Simulation summary

Calculations on Sn_Sb in a sheet of GeBiSbTe4 (1 in every 4 substituted) with GGA-PBEsol yield a ΔE_sub of -0.2 eV.
With GGA-PBE, we obtain for an orthorhombic MgGeN2(100) slab (thickness t = 11.0 Å) (remark: doubtful: it includes the strain energy of another functional's geometry) a γ_surf of 1.6 J/m^2.
With GGA-PBEsol, we obtain for the (100) surface of SrCu2O3 [Cmmm] (3.9 Å film) an ionization potential (IP) of 4.5 eV.
With SCAN, we obtain for GeSi2N4 [Fd-3m] a mean atomic volume of 9 Å³/atom.
With GGA-PBE, we obtain for a MnP-type NiSi(100) slab (thickness t = 7.6 Å) an average DOS within approximately ±0.2 eV of the Fermi level of 0.567 states/eV per atom.
Calculations on an ordered In0.5Ga0.5S(100) slab [Pmn21, #31] (thickness t = 5.7 Å) with GGA-PBEsol yield a γ_surf of 0.7 J/m^2.
With MACE-MPA-0 (machine-learned potential), we obtain for BaSrHfTiO6 [F-43m, #216] (remark: doubtful: the cell and its end members may not have kept one structure) an energy of mixing ΔE_mix (reference states: BaSrTi2O6 and BaSrHf2O6, both in space group I4mm) of 5.391 meV/atom.
With DFT-LDA, we obtain for neutral V_Bi in tetragonal Bi2Pd (supercell of 27 atoms, under palladium-rich conditions) (remark: doubtful: it includes the strain energy of another functional's geometry) a defect formation energy of 0.6 eV.
With GGA-PBEsol, we obtain for Nb substituting for W in tetragonal WSi2 [I4/mmm] (under +2% of biaxial strain in the (001) plane, 1 in 9) a ΔE_sub of -0.5 eV.
Calculations on WTaO4 [P-421m] with GGA-PBE yield an average DOS within approximately ±0.4 eV of the Fermi level of 0.381 states/eV per atom.
With GGA-PBE, we obtain for pre-perovskite PbTiO3 an a-axis lattice constant of 12.70 angstrom and a length of lattice vector c of 3.794 angstrom. When PbTiO3 (I4/m) is measured, a = 12.385, c = 3.82 Å (293 K, diffraction).
With GGA-PBEsol, we obtain for neutral Cu_i in ordered Ge0.3Si0.7 [R3m, #160] (supercell of 30 atoms, under silicon-rich conditions) (remark: doubtful: it includes the strain energy of another functional's geometry) a defect formation energy of 1.2 eV.
Calculations on a neutral Ta-on-Nb antisite (site 1 of 2) in Ta2Nb4C3 [C2/m] (27-atom cell) with GGA-PBEsol yield an average outward breathing displacement of the defect's nearest neighbours of -0.006 angstrom and a maximum host-atom displacement of 0.006 angstrom.
Calculations on the (11-20) surface of AuInTe2 [P3m1] (9.1 Å film) with GGA-PBEsol yield a mean distance to the closest neighbouring atom of 2.727 angstrom, a slab thickness d between the centres of the outermost atoms of 7.931 angstrom and a shortest nearest-neighbor distance of 2.636 angstrom.
With DFT-LDA, we obtain for a tetragonal LaC2(001) slab [I4/mmm, #139] (thickness t = 9.8 Å) a γ_surf of 1.1 J/m^2.
With GGA-PBE, we obtain for Cu substituting for Mg (site 1 of 2) in Mg2TiGeO6 [R3] (1 in 8) (remark: doubtful) a net spin magnetisation per cell of 0.999 Bohr magnetons and a largest single-site spin moment (m_max) of 0.609 Bohr magnetons.
With GGA-PBEsol, we obtain for an ordered Zr0.5Ti0.5O2(010) slab [P2/c, #13] (thickness t = 11.0 Å) a γ_surf of 1.6 J/m^2.
With MACE-MPA-0+D3(BJ) (machine-learned potential), we obtain for a LaTaO4(010) slab [Cmc21, #36] (thickness t = 22.5 Å) a γ_surf of 1.0 J/m^2.
Calculations on Li2BiSbO6 [R3, #146] with GGA-PBE yield a low-frequency dielectric constant of 13.
Calculations on Sb_Sn (site 3 of 3) in Ti2Sn3S5Se5 [P3m1, #156] (doped with 16.7% antimony) with PBE+D3(BJ) yield a calculated occupied-unoccupied gap of 0.000 eV.
Calculations on a nanosheet of GeP [C2/m, #12] (1L) with DFT-LDA yield a calculated smallest direct gap of 1.740 eV. Measurements on bulk GeP (C2/m) find a band gap of 0.9 eV.
Calculations on neutral Ba_i in BaCu3Ga4 [P4/mmm, #123] (32-atom supercell, referenced to the pure elements) with GGA-PBE (remark: doubtful) yield a defect formation energy of 1.1 eV.
With GGA-PBE, we obtain for an In2AlP2Sb(100) slab [Imm2, #44] (thickness t = 10.5 Å) an electron affinity (EA) of 4.2 eV.
Calculations on an antifluorite Li2Te(111) slab [Fm-3m, #225] (thickness t = 14.9 Å) with DFT-LDA (remark: doubtful: it includes the strain energy of another functional's geometry) yield a γ_surf of 0.3 J/m^2.
With GGA-PBEsol, we obtain for Rb2N2O3SeS2 [Pm, #6] (remark: doubtful) a harmonic mean of the directional hole effective masses of 2.725 m_0.
With MACE-MPA-0 (machine-learned potential), we obtain for InI [Cmcm, #63] a formation energy from the elements of -0.6 eV per atom. When it is measured, the formation enthalpy is -116.3 kJ/mol (298 K).
Calculations on Rb_Cs in CsOs2O6 [I41/amd, #141] (1 in every 4 substituted) with GGA-PBE yield an a-axis lattice constant of 7.254 angstrom, a length of lattice vector c of 10.27 angstrom, an average nearest-neighbor distance at the 6-coordinate dopant site of 3.161 angstrom and a relative change in volume per atom of -0.466 %.
With rSCAN, we obtain for Cd substituting for Zn in ZnSnPAs [Pmm2] (1 in 8) a calculated largest E_g near the Fermi energy of 0.291 eV and a calculated occupied-unoccupied gap of 0.291 eV.
Calculations on a Mg3H2Cl4(100) slab [I4/mmm, #139] (thickness t = 3.6 Å) with GGA-PBEsol yield a slab thickness d between the centres of the outermost atoms of 3.258 angstrom and a shortest nearest-neighbor distance of 1.684 angstrom.
Calculations on TiZrGeSi3 [C222, #21] with PET-OMat-S (machine-learned potential) yield an arithmetic mean of the Voigt and Reuss shear moduli of 85.76 GPa, a Hill-averaged Young's modulus of 207.9 GPa and a max. Γ phonon freq. (computed cell) of 380.4 1/cm.
Calculations on Pb_Al in AgAlTe2 [R3m, #160] (1 in every 7 substituted) with GGA-PBE yield an average DOS within approximately ±0.4 eV of the Fermi level of 0.170 states/eV per atom.
Calculations on neutral V_N (site 2 of 2) in Sc2AlN3 [Immm, #71] (30-atom supercell, referenced to the pure elements) with DFT-LDA (remark: doubtful: it includes the strain energy of another functional's geometry) yield a defect formation energy of 3.9 eV.